DFT results

Crystal  Symmetry  Case  Method  Remark  Cell volume per atom [Å3/atom]  expt.
titanium platinum nickel germanide Ti2PtNiGe2  No. 160  -2% uniaxial strain along [0001]  DFT (r2SCAN)  -  16.1  -
Ni2AlSi  Fm-3m  -  r2SCAN+rVV10  -  11.1  -
FrKAg2Te2  P-3m1  -  DFT (PBEsol)  -  33.9  -
ordered Ba0.5Sr0.5I1.5Cl0.5  No. 160  -  hybrid DFT (HSE06)  -  42.5  -
CdZn2SSe2  No. 44  -  DFT (PBEsol)  -  23.1  -
1T-CrS2  -  -  r2SCAN+rVV10  -  17.2  -
zinc-blende InN  -  -  GFN1-xTB (tight binding)  -  17.4  InN (P63mc): volume = 15.39 Å³/atom (diffraction)
intermetallic Y2Ir2Ga  No. 71  -  vdW-DF3-opt1  -  19.7  -
delafossite CuGaO2  No. 166  -  MACE-MPA-0 (machine-learned potential)  -  11.5  volume = 11.32 Å³/atom (diffraction)
η-AuSn4  No. 68  -1.6% biaxial strain in the (010) plane  DFT (r2SCAN)  -  25.1  unstrained AuSn4 (Aea2): volume = 24.84 Å³/atom (diffraction)
Sc6Pt4AlGa  C2/m  -  DFT (r2SCAN)  -  18.8  -
Pt  No. 225  +3% uniaxial strain along [001]  MEAM (force field)  -  15.1  unstrained Pt (Fm-3m): volume = 15.09 Å³/atom (diffraction)
vanadium niobium nitride VNb5N3  No. 8  -  PET-OMat-S (machine-learned potential)  -  13.3  -
CsK2LaI6  R3  -  hybrid DFT (HSE06)  -  54.4  -
VSi2C3  No. 156  -  DFT (r2SCAN)  -  10.8  -
spinel Ge3N4  -  +1% uniaxial strain along [001]  PET-OMAD-S (machine-learned potential)  -  10.0  -
Zn3Se2Te  No. 44  -1.5% biaxial strain in the (001) plane  SevenNet-l3i5+D3(BJ) (machine-learned potential)  -  24.2  -
Ta3Mo  P4/nmm  -  optB88-vdW  -  17.4  -
intermetallic LaPt4Al3  No. 166  -  optB88-vdW  -  18.2  -
intermetallic Nb5Ru  No. 123  -  DFT (r2SCAN)  -  17.2  -
intermetallic ScAu4  No. 12  -  DFT (r2SCAN)  -  17.7  -
intermetallic Fe3GaAl2  No. 123  -  HSE03  doubtful: it relaxed to a cell whose proportions differ from the given one's by over 8%  13.7  -
hexagonal Na3P  No. 194  -  DFT (PBEsol)  -  23.1  volume = 23.32 Å³/atom (165 K, diffraction)
Pb3GeSe8  P2/m  -  r2SCAN+rVV10  -  25.2  -
hafnium niobium gallium nitride HfNb3Ga2N2  No. 156  -  DFT (r2SCAN)  -  14.4  -
intermetallic MoIr3Al2  No. 123  -  vdW-DF-cx  -  14.0  -
intermetallic Nb5Ta  No. 12  -  hybrid DFT (HSE06)  -  17.9  -
In3SbSe2  No. 71  at 0.5 GPa  SevenNet-0 (machine-learned potential)  -  27.1  -
intermetallic Fe7Al2  No. 164  at 9 GPa  DFT (r2SCAN)  -  11.4  -
CaSi3Ge  No. 42  -  PET-OMat-S (machine-learned potential)  -  19.7  -
NO2  No. 2  at 8 GPa  r2SCAN+D4  -  9.8  NO2 (P21/c) at ambient pressure: volume = 13.54 Å³/atom (228 K, diffraction)
ordered AuIn0.5Ga0.5Te2  No. 121  -  DFT (r2SCAN)  -  31.7  -